(110)-oriented In4PtSr surface (Cmcm), 8.8 Å thick film; DFT-HSE06; calculated energy gap: 0.00 eV
Ni3GeSi (P-6m2); DFT-HSE06; calculated energy gap: 0.00 eV
(001)-oriented Al3GaW3Ge2 surface (C2), 20.0 Å thick film; DFT-r2SCAN; calculated energy gap: 0.00 eV
Al5CuMoLa (C2); MGGAC; calculated energy gap: 0.00 eV
(110)-oriented ordered PdIn0.5Al0.5 surface (P4/mmm), 17.3 Å thick film; r2SCAN+SOC; calculated energy gap: 0.00 eV
(110)-oriented InNiY2 surface (P4/mmm), 12.0 Å thick film; DFT (LDA); calculated energy gap: 0.00 eV
GaAlS3 (Pnma), (010) surface, 7.1 Å film; DFT-HSE06; calculated energy gap: 3.81 eV
InYI6 (C2), sheet, thickness of 2 layers; HSE06+D3; calculated energy gap: 2.72 eV
SnGeO3 (R-3), sheet, 1 layer; DFT-HSE06; calculated energy gap: 4.74 eV
Sc5GeTe5 (C2/m); DFT-r2SCAN; calculated energy gap: 0.00 eV
Ir2Si (Pnma); DFT-HSE06; calculated energy gap: 0.00 eV
(001)-oriented AlTa2O6 surface (P42/mnm), 17.9 Å thick film; optB88-vdW; calculated energy gap: 0.93 eV
CdSnO3 (cadmium metastannate) (Pnma), (001) surface, 11.0 Å thick film; HSE03; calculated energy gap: 2.03 eV [expt.: bulk CdSnO3 (Pnma): optical gap = 3.0 eV (at an unstated temperature)]
MnAg4Au4Cu2 (Cm); DFT-PBEsol; calculated energy gap: 0.00 eV
(10-11)-oriented hexagonal diamond elemental silicon surface (P63/mmc), 10.3-Å-thick slab passivated with hydrogen; DFT-PBEsol; calculated energy gap: 0.73 eV [expt.: bulk Si (4-layer polytype, P63/mmc): band gap = 1.2 eV (optical transmission)]
(0001)-oriented AlTaSi surface (P3212), 6.7 Å thick film; MS-B86bl; calculated energy gap: 0.00 eV
(11-20)-oriented IrB3 surface (P-6m2), 4.4 Å thick film; DFT-r2SCAN; calculated energy gap: 0.00 eV
ZnRbP (P63/mmc); DFT-HSE06; calculated energy gap: 1.40 eV
GeSi5 (P21/m); DFT (LDA); calculated energy gap: 0.45 eV
AlB2NSb2 (Cm); DFT-HSE06; calculated energy gap: 0.00 eV
BaFe2Se4 (I4/m); sX-LDA (remark: not the ground state; doubtful); calculated energy gap: 0.00 eV
(001)-oriented HgCs2F4 surface (I4/mmm), 21.4 Å thick film; N12-SX; calculated energy gap: 3.59 eV
Ba2Cu4Zn5 (C2/m), (100) surface, 10.2 Å film; optPBE-vdW; calculated energy gap: 0.00 eV
VZr3HfN5 (I4mm); DFT-HSE06 (remark: not the ground state); calculated energy gap: 0.00 eV
Sn2RhCa (Cmcm); SCAN+rVV10; calculated energy gap: 0.00 eV
VRb2F2Cl4 (C2/m); HSEsol; calculated energy gap: 3.08 eV
(001)-oriented Al2GaPAs2 surface (Immm), 5.7 Å thick film; DFT-HSE06; calculated energy gap: 0.00 eV
LiO (dilithium peroxide) (Pnma), (001) surface, 9.2 Å thick film; HISS; calculated energy gap: 4.76 eV [expt.: bulk LiO (P63/mmc): optical gap = 3.0 eV (powder, 295 K, UV/Vis diffuse reflectance)]
Hg4Cd2ZnSTe6 (Cm); HSEsol; calculated energy gap: 0.49 eV
(11-20)-oriented YSr2SbO6 surface (R-3), 8.8 Å thick film; DFT-PBEsol; calculated energy gap: 2.33 eV
Pt8Ga (I4/mmm), (100) surface, 8.3 Å film; DFT-HSE06; calculated energy gap: 0.00 eV
(10-10)-oriented ZnSc3N surface (R-3c), 5.3 Å thick film; HISS; calculated energy gap: 0.00 eV